* half-Heusler HfPdSn (space group F-43m): RPBE formation energy -0.7 eV/atom
* CsScSe₂O₆ (space group Pnma, No. 62): PBE volume per atom 18 Å³ per atom [experiment: volume = 17.12 Å³/atom (298 K, diffraction)]
* spinel tricobalt tetrasulfide: rVV10 a-axis length 9.425 Å [experiment: a = 9.42 Å (H1_1 (spinel type), diffraction)]
* P2Se5 (space group P21/c): LDA formation energy 0.0 eV/atom
* cobalt triantimonide (CoSb₃) (space group Im-3, No. 204): rVV10 longitudinal sound speed cl 4.56 km s⁻¹, transverse sound speed cT 2.72 km s⁻¹, θD 307 K [experiment: longitudinal speed of sound = 4590 m/s (skutterudite), transverse speed of sound = 2.64 km/s (skutterudite, 298 K, 99.5% dense), Debye temperature = 307 K (skutterudite, 298 K, from elastic constants, 99.5% dense)]
* antiferroelectric potassium cyanide: HSE06 formation energy -0.3 eV/atom [experiment: KCN (Fm-3m): formation enthalpy = -113 kJ/mol (298 K)]
* Cu₃Ba₂O₄Cl₂ (space group I4/mmm, No. 139): vdW-DF-cx volume per atom 19 Å³ per atom [experiment: volume = 19.10 Å³/atom (diffraction)]
* titanic chloride (TiCl₄) (space group P2₁/c, No. 14): r2SCAN+rVV10 volume per atom 29 Å³ per atom [experiment: volume = 29.62 Å³/atom (150 K, diffraction)]